DFT results

Calculations on K3CdNp2O9 (P-3m1) with r2SCAN yield a net spin moment of 0.00 μ_B/atom. With r2SCAN, we obtain for trigonal MnCo3Ge2 (P-3m1) a net spin moment of 1.03 μ_B/atom. Calculations on triclinic PbIrCl6 (P-1) with r²SCAN+rVV10 yield a net spin moment of 0.00 μ_B/atom. Calculations on orthorhombic TlRa2LaCu2O7 (Pmm2) with r2SCAN yield a net spin moment of 0.00 μ_B/atom. With r2SCAN, we obtain for cubic SrRh3C (Pm-3m) a net spin moment of 0.11 μ_B/atom. Calculations on monoclinic Tl3U2PuSe6 (C2/m) with r²SCAN+rVV10 yield a net spin moment of 0.92 μ_B/atom. With r2SCAN, we obtain for Hf2Co2Cu (Immm) a net spin moment of 0.00 μ_B/atom. Calculations on PuPtHg (Cmcm) with r2SCAN yield a net spin moment of 0.00 μ_B/atom. With r²SCAN+U, we obtain for Sr2CoFeO6 (Cmmm) a net spin moment of 0.70 μ_B/atom. As measured, SrFe0.5Co0.5O3 (alloy, Pm-3m) has a saturation moment per atom of 0.604 μB. With r2SCAN, we obtain for tetragonal Y3Ag4 (I4/mmm) a net spin moment of 0.00 μ_B/atom. Calculations on monoclinic nickel(II) formate dihydrate (P21/c) with r²SCAN+U+rVV10 yield a net spin moment of 0.00 μ_B/atom. Calculations on tetragonal MnBe12 (I4/mmm) with r2SCAN yield a net spin moment of 0.16 μ_B/atom.